{"formula": "Cu3Au-type CrPt₃", "case": "biaxial ε∥ = +1.5%, (110) plane", "lab value": "CrPt3 (Pm-3m): net moment 0.63 μB/atom (from the magnetisation, on an annealed alloy)", "xc": "DFT-r2SCAN", "net spin moment [μ_B/atom]": 0.76}